Computed values

* intermetallic YNiAl3 (space group Pnma): DFT-r2SCAN lattice parameter a 8.114 Å, b lattice parameter 4.026 Å, c-axis length 10.60 Å, density 4.382 g cm⁻³, average distance from each atom to its closest neighbor 2.523 Å, minimum interatomic distance 2.340 Å; vs measured: a = 8.153 Å (polycrystal, X-ray powder diffraction, on the paper's own axes)
* Sc8As3PSe4 (space group R-3m), substitutional sulfur on the selenium site (site 1 of 2), 1 in 8: DFT-r2SCAN ΔE_sub -0.3 eV
* Mg2Pb2S3Se (space group Pm), substitutional bromine on the sulfur site (site 3 of 3), 1 in 12: DFT-PBEsol ΔE_sub 0.7 eV
* Ca4SiGeO8 (space group Cmmm): rigid-ion Morse (force field) bulk modulus B0 169 GPa